First-principles data

hybrid DFT (HSE06) gives GaO$_3$Sc (C2/m) (temperature: 300) a largest eigenvalue of the κ$_l$ tensor at 300 K (HSE06 + BTE) of 33.66 W m-1 K-1, an average lattice thermal conductivity without isotope scattering at 300 K from the Boltzmann transport equation using HSE06 of 23.10 W m-1 K-1, a 4ph share of the total scattering rate of heat-carrying phonons at 300 K (HSE06 phonon BTE) of 3.6 %, a phonon mean free path at 50% cumulative lattice thermal conductivity at 300 K (BTE, HSE06) of 73.5 nm, a lattice thermal conductivity along the a axis at 300 K from the Boltzmann transport equation with HSE06 of 15.79 W m-1 K-1 and a lattice thermal conductivity κ$_b$ at 300 K from HSE06 BTE calculations of 33.66 W m-1 K-1.
hybrid DFT (HSE06) gives zircon-type O$_4$PSc (temperature: 300) a largest eigenvalue of the κ$_l$ tensor at 300 K (HSE06 + BTE) of 19.77 W m-1 K-1, an average lattice thermal conductivity without isotope scattering at 300 K from the Boltzmann transport equation using HSE06 of 15.19 W m-1 K-1, a 4ph share of the total scattering rate of heat-carrying phonons at 300 K (HSE06 phonon BTE) of 6.9 %, a phonon mean free path at 50% cumulative lattice thermal conductivity at 300 K (BTE, HSE06) of 23.9 nm, a lattice thermal conductivity along the a axis at 300 K from the Boltzmann transport equation with HSE06 of 12.85 W m-1 K-1 and a lattice thermal conductivity κ$_b$ at 300 K from HSE06 BTE calculations of 12.85 W m-1 K-1.
hybrid DFT (HSE06) gives zinc-blende MgTe (temperature: 300) a largest eigenvalue of the κ$_l$ tensor at 300 K (HSE06 + BTE) of 17.80 W m-1 K-1, an average lattice thermal conductivity without isotope scattering at 300 K from the Boltzmann transport equation using HSE06 of 18.76 W m-1 K-1, a 4ph share of the total scattering rate of heat-carrying phonons at 300 K (HSE06 phonon BTE) of 19.2 %, a phonon mean free path at 50% cumulative lattice thermal conductivity at 300 K (BTE, HSE06) of 142.6 nm, a lattice thermal conductivity along the a axis at 300 K from the Boltzmann transport equation with HSE06 of 17.80 W m-1 K-1 and a lattice thermal conductivity κ$_b$ at 300 K from HSE06 BTE calculations of 17.80 W m-1 K-1.
hybrid DFT (HSE06) gives B$_2$O$_4$V (C2/c) (temperature: 300, grain: 20) (remark: without scattering by spins) a largest eigenvalue of the κ$_l$ tensor at 300 K (HSE06 + BTE) of 47.79 W m-1 K-1, an average lattice thermal conductivity without isotope scattering at 300 K from the Boltzmann transport equation using HSE06 of 39.64 W m-1 K-1, a lattice thermal conductivity along the a axis at 300 K from the Boltzmann transport equation with HSE06 of 35.28 W m-1 K-1, a lattice thermal conductivity κ$_b$ at 300 K from HSE06 BTE calculations of 36.65 W m-1 K-1 and a lattice part of the thermal conductivity parallel to c at 300 K (Boltzmann transport theory, HSE06 hybrid DFT) of 47.72 W m-1 K-1.
hybrid DFT (HSE06) predicts that BeCuO$_2$ (P4$_2$/mmc) (temperature: 300) (remark: without scattering by spins) has a largest eigenvalue of the κ$_l$ tensor at 300 K (HSE06 + BTE) of 84.16 W m-1 K-1, an average lattice thermal conductivity without isotope scattering at 300 K from the Boltzmann transport equation using HSE06 of 74.33 W m-1 K-1, a lattice thermal conductivity along the a axis at 300 K from the Boltzmann transport equation with HSE06 of 84.16 W m-1 K-1, a lattice thermal conductivity κ$_b$ at 300 K from HSE06 BTE calculations of 84.16 W m-1 K-1 and a lattice part of the thermal conductivity parallel to c at 300 K (Boltzmann transport theory, HSE06 hybrid DFT) of 43.98 W m-1 K-1.
hybrid DFT (HSE06) predicts that BBeO$_6$VZn (C2) (temperature: 300, grain: 20) has a largest eigenvalue of the κ$_l$ tensor at 300 K (HSE06 + BTE) of 15.22 W m-1 K-1, an average lattice thermal conductivity without isotope scattering at 300 K from the Boltzmann transport equation using HSE06 of 12.19 W m-1 K-1, a 4ph share of the total scattering rate of heat-carrying phonons at 300 K (HSE06 phonon BTE) of 5.5 %, a phonon mean free path at 50% cumulative lattice thermal conductivity at 300 K (BTE, HSE06) of 75.7 nm, a lattice thermal conductivity along the a axis at 300 K from the Boltzmann transport equation with HSE06 of 15.20 W m-1 K-1 and a lattice thermal conductivity κ$_b$ at 300 K from HSE06 BTE calculations of 10.81 W m-1 K-1.
hybrid DFT (HSE06) gives SnGeSi2 (I-42d) a largest eigenvalue of the κ$_l$ tensor at 300 K (HSE06 + BTE) of 59.10 W m-1 K-1.
hybrid DFT (HSE06) gives alpha-PbO2-type GeO2 (Pbcn) a largest eigenvalue of the κ$_l$ tensor at 300 K (HSE06 + BTE) of 30.64 W m-1 K-1 and an increase in lattice thermal conductivity on isotopic purification at 300 K (HSE06) of 3.8 %.
hybrid DFT (HSE06) predicts that Cs2Cd3Te4 (Ibam) (temperature: 300) has a largest eigenvalue of the κ$_l$ tensor at 300 K (HSE06 + BTE) of 0.41 W m-1 K-1, an average lattice thermal conductivity without isotope scattering at 300 K from the Boltzmann transport equation using HSE06 of 0.34 W m-1 K-1, a 4ph share of the total scattering rate of heat-carrying phonons at 300 K (HSE06 phonon BTE) of 23.6 %, a phonon mean free path at 50% cumulative lattice thermal conductivity at 300 K (BTE, HSE06) of 7.2 nm, a lattice thermal conductivity along the a axis at 300 K from the Boltzmann transport equation with HSE06 of 0.41 W m-1 K-1 and a lattice thermal conductivity κ$_b$ at 300 K from HSE06 BTE calculations of 0.39 W m-1 K-1.
hybrid DFT (HSE06) gives Co$_3$CrO$_6$ (R3) (temperature: 300) (remark: without scattering by spins) a largest eigenvalue of the κ$_l$ tensor at 300 K (HSE06 + BTE) of 80.56 W m-1 K-1, an average lattice thermal conductivity without isotope scattering at 300 K from the Boltzmann transport equation using HSE06 of 73.81 W m-1 K-1, a lattice thermal conductivity along the a axis at 300 K from the Boltzmann transport equation with HSE06 of 69.81 W m-1 K-1, a lattice thermal conductivity κ$_b$ at 300 K from HSE06 BTE calculations of 69.81 W m-1 K-1 and a lattice part of the thermal conductivity parallel to c at 300 K (Boltzmann transport theory, HSE06 hybrid DFT) of 80.56 W m-1 K-1.
hybrid DFT (HSE06) predicts that TlNpO4 (P21/c) (temperature: 300) has a largest eigenvalue of the κ$_l$ tensor at 300 K (HSE06 + BTE) of 1.05 W m-1 K-1, an average lattice thermal conductivity without isotope scattering at 300 K from the Boltzmann transport equation using HSE06 of 0.81 W m-1 K-1, a 4ph share of the total scattering rate of heat-carrying phonons at 300 K (HSE06 phonon BTE) of 24.5 %, a phonon mean free path at 50% cumulative lattice thermal conductivity at 300 K (BTE, HSE06) of 1.4 nm, a lattice thermal conductivity along the a axis at 300 K from the Boltzmann transport equation with HSE06 of 0.32 W m-1 K-1 and a lattice thermal conductivity κ$_b$ at 300 K from HSE06 BTE calculations of 1.05 W m-1 K-1.
hybrid DFT (HSE06) predicts that O$_6$V$_2$Zn (Pbcn) (temperature: 300) has a largest eigenvalue of the κ$_l$ tensor at 300 K (HSE06 + BTE) of 3.10 W m-1 K-1, an average lattice thermal conductivity without isotope scattering at 300 K from the Boltzmann transport equation using HSE06 of 2.17 W m-1 K-1, a 4ph share of the total scattering rate of heat-carrying phonons at 300 K (HSE06 phonon BTE) of 12.4 %, a phonon mean free path at 50% cumulative lattice thermal conductivity at 300 K (BTE, HSE06) of 5.0 nm, a lattice thermal conductivity along the a axis at 300 K from the Boltzmann transport equation with HSE06 of 1.75 W m-1 K-1 and a lattice thermal conductivity κ$_b$ at 300 K from HSE06 BTE calculations of 1.59 W m-1 K-1.
hybrid DFT (HSE06) gives BeMg$_3$S$_4$ (P$\bar{4}$3m) (temperature: 300) a largest eigenvalue of the κ$_l$ tensor at 300 K (HSE06 + BTE) of 25.07 W m-1 K-1, an average lattice thermal conductivity without isotope scattering at 300 K from the Boltzmann transport equation using HSE06 of 26.15 W m-1 K-1, a 4ph share of the total scattering rate of heat-carrying phonons at 300 K (HSE06 phonon BTE) of 7.5 %, a phonon mean free path at 50% cumulative lattice thermal conductivity at 300 K (BTE, HSE06) of 76.8 nm, a lattice thermal conductivity along the a axis at 300 K from the Boltzmann transport equation with HSE06 of 25.07 W m-1 K-1 and a lattice thermal conductivity κ$_b$ at 300 K from HSE06 BTE calculations of 25.07 W m-1 K-1.
hybrid DFT (HSE06) gives Al$_2$GeO$_9$Ti$_2$ (R$\bar{3}$c) (temperature: 300) a largest eigenvalue of the κ$_l$ tensor at 300 K (HSE06 + BTE) of 10.39 W m-1 K-1, an average lattice thermal conductivity without isotope scattering at 300 K from the Boltzmann transport equation using HSE06 of 10.41 W m-1 K-1, a 4ph share of the total scattering rate of heat-carrying phonons at 300 K (HSE06 phonon BTE) of 2.6 %, a phonon mean free path at 50% cumulative lattice thermal conductivity at 300 K (BTE, HSE06) of 45.7 nm, a lattice thermal conductivity along the a axis at 300 K from the Boltzmann transport equation with HSE06 of 10.39 W m-1 K-1 and a lattice thermal conductivity κ$_b$ at 300 K from HSE06 BTE calculations of 10.39 W m-1 K-1.
hybrid DFT (HSE06) gives hexagonal CdS (temperature: 300) a largest eigenvalue of the κ$_l$ tensor at 300 K (HSE06 + BTE) of 17.76 W m-1 K-1, an average lattice thermal conductivity without isotope scattering at 300 K from the Boltzmann transport equation using HSE06 of 17.54 W m-1 K-1, a 4ph share of the total scattering rate of heat-carrying phonons at 300 K (HSE06 phonon BTE) of 30.3 %, a phonon mean free path at 50% cumulative lattice thermal conductivity at 300 K (BTE, HSE06) of 197.5 nm, a lattice thermal conductivity along the a axis at 300 K from the Boltzmann transport equation with HSE06 of 16.23 W m-1 K-1 and a lattice thermal conductivity κ$_b$ at 300 K from HSE06 BTE calculations of 16.23 W m-1 K-1. Experiment gives it a thermal conductivity of 14 W/(m K) (greenockite, in the basal plane).
hybrid DFT (HSE06) predicts that O$_3$W (P6$_3$) (temperature: 300) has a largest eigenvalue of the κ$_l$ tensor at 300 K (HSE06 + BTE) of 10.21 W m-1 K-1, an average lattice thermal conductivity without isotope scattering at 300 K from the Boltzmann transport equation using HSE06 of 8.09 W m-1 K-1, a 4ph share of the total scattering rate of heat-carrying phonons at 300 K (HSE06 phonon BTE) of 5.5 %, a phonon mean free path at 50% cumulative lattice thermal conductivity at 300 K (BTE, HSE06) of 15.7 nm, a lattice thermal conductivity along the a axis at 300 K from the Boltzmann transport equation with HSE06 of 6.94 W m-1 K-1 and a lattice thermal conductivity κ$_b$ at 300 K from HSE06 BTE calculations of 6.94 W m-1 K-1.
hybrid DFT (HSE06) gives FeO$_8$Pt$_2$Ta (Immm) (temperature: 300) (remark: without scattering by spins, k-mesh untested) a largest eigenvalue of the κ$_l$ tensor at 300 K (HSE06 + BTE) of 38.70 W m-1 K-1, an average lattice thermal conductivity without isotope scattering at 300 K from the Boltzmann transport equation using HSE06 of 26.62 W m-1 K-1, a lattice thermal conductivity along the a axis at 300 K from the Boltzmann transport equation with HSE06 of 20.02 W m-1 K-1, a lattice thermal conductivity κ$_b$ at 300 K from HSE06 BTE calculations of 20.81 W m-1 K-1 and a lattice part of the thermal conductivity parallel to c at 300 K (Boltzmann transport theory, HSE06 hybrid DFT) of 38.70 W m-1 K-1.
hybrid DFT (HSE06) gives galaxite (Al$_2$MnO$_4$) (temperature: 300, grain: 20) (remark: without scattering by spins) a largest eigenvalue of the κ$_l$ tensor at 300 K (HSE06 + BTE) of 19.04 W m-1 K-1, an average lattice thermal conductivity without isotope scattering at 300 K from the Boltzmann transport equation using HSE06 of 19.05 W m-1 K-1, a lattice thermal conductivity along the a axis at 300 K from the Boltzmann transport equation with HSE06 of 19.04 W m-1 K-1, a lattice thermal conductivity κ$_b$ at 300 K from HSE06 BTE calculations of 19.04 W m-1 K-1 and a lattice part of the thermal conductivity parallel to c at 300 K (Boltzmann transport theory, HSE06 hybrid DFT) of 19.04 W m-1 K-1.
hybrid DFT (HSE06) predicts that FHf$_4$In$_2$N$_8$Na$_3$ (R$\bar{3}$m) has a largest eigenvalue of the κ$_l$ tensor at 300 K (HSE06 + BTE) of 12.84 W m-1 K-1.
hybrid DFT (HSE06) gives delafossite CuO$_2$Rh (temperature: 300) a largest eigenvalue of the κ$_l$ tensor at 300 K (HSE06 + BTE) of 113.09 W m-1 K-1, an average lattice thermal conductivity without isotope scattering at 300 K from the Boltzmann transport equation using HSE06 of 112.47 W m-1 K-1, a 4ph share of the total scattering rate of heat-carrying phonons at 300 K (HSE06 phonon BTE) of 14.2 %, a phonon mean free path at 50% cumulative lattice thermal conductivity at 300 K (BTE, HSE06) of 135.7 nm, a lattice thermal conductivity along the a axis at 300 K from the Boltzmann transport equation with HSE06 of 113.09 W m-1 K-1 and a lattice thermal conductivity κ$_b$ at 300 K from HSE06 BTE calculations of 113.09 W m-1 K-1.
hybrid DFT (HSE06) gives ZnThN2 (R-3m) (temperature: 300) a largest eigenvalue of the κ$_l$ tensor at 300 K (HSE06 + BTE) of 23.00 W m-1 K-1, an average lattice thermal conductivity without isotope scattering at 300 K from the Boltzmann transport equation using HSE06 of 22.07 W m-1 K-1, a 4ph share of the total scattering rate of heat-carrying phonons at 300 K (HSE06 phonon BTE) of 7.2 %, a phonon mean free path at 50% cumulative lattice thermal conductivity at 300 K (BTE, HSE06) of 145.5 nm, a lattice thermal conductivity along the a axis at 300 K from the Boltzmann transport equation with HSE06 of 20.95 W m-1 K-1 and a lattice thermal conductivity κ$_b$ at 300 K from HSE06 BTE calculations of 20.95 W m-1 K-1.
hybrid DFT (HSE06) predicts that BiMnO$_4$Pb (P2$_1$/c) (temperature: 300) (remark: without scattering by spins) has a largest eigenvalue of the κ$_l$ tensor at 300 K (HSE06 + BTE) of 1.62 W m-1 K-1, an average lattice thermal conductivity without isotope scattering at 300 K from the Boltzmann transport equation using HSE06 of 0.98 W m-1 K-1, a lattice thermal conductivity along the a axis at 300 K from the Boltzmann transport equation with HSE06 of 0.64 W m-1 K-1, a lattice thermal conductivity κ$_b$ at 300 K from HSE06 BTE calculations of 0.69 W m-1 K-1 and a lattice part of the thermal conductivity parallel to c at 300 K (Boltzmann transport theory, HSE06 hybrid DFT) of 1.62 W m-1 K-1.
hybrid DFT (HSE06) gives CuCrO2 (P63/mmc) (temperature: 300) (remark: without scattering by spins) a largest eigenvalue of the κ$_l$ tensor at 300 K (HSE06 + BTE) of 92.93 W m-1 K-1, an average lattice thermal conductivity without isotope scattering at 300 K from the Boltzmann transport equation using HSE06 of 80.27 W m-1 K-1, a lattice thermal conductivity along the a axis at 300 K from the Boltzmann transport equation with HSE06 of 70.90 W m-1 K-1, a lattice thermal conductivity κ$_b$ at 300 K from HSE06 BTE calculations of 70.90 W m-1 K-1 and a lattice part of the thermal conductivity parallel to c at 300 K (Boltzmann transport theory, HSE06 hybrid DFT) of 92.93 W m-1 K-1. Experiment gives CuCrO2 (R-3m) a thermal conductivity of 5.5 W/(m K) (polycrystal, 300 K).
hybrid DFT (HSE06) gives Cl$_4$CsGa$_2$LiS$_2$ (P1) (temperature: 300) a largest eigenvalue of the κ$_l$ tensor at 300 K (HSE06 + BTE) of 0.58 W m-1 K-1, an average lattice thermal conductivity without isotope scattering at 300 K from the Boltzmann transport equation using HSE06 of 0.45 W m-1 K-1, a 4ph share of the total scattering rate of heat-carrying phonons at 300 K (HSE06 phonon BTE) of 25.2 %, a phonon mean free path at 50% cumulative lattice thermal conductivity at 300 K (BTE, HSE06) of 5.2 nm, a lattice thermal conductivity along the a axis at 300 K from the Boltzmann transport equation with HSE06 of 0.37 W m-1 K-1 and a lattice thermal conductivity κ$_b$ at 300 K from HSE06 BTE calculations of 0.38 W m-1 K-1.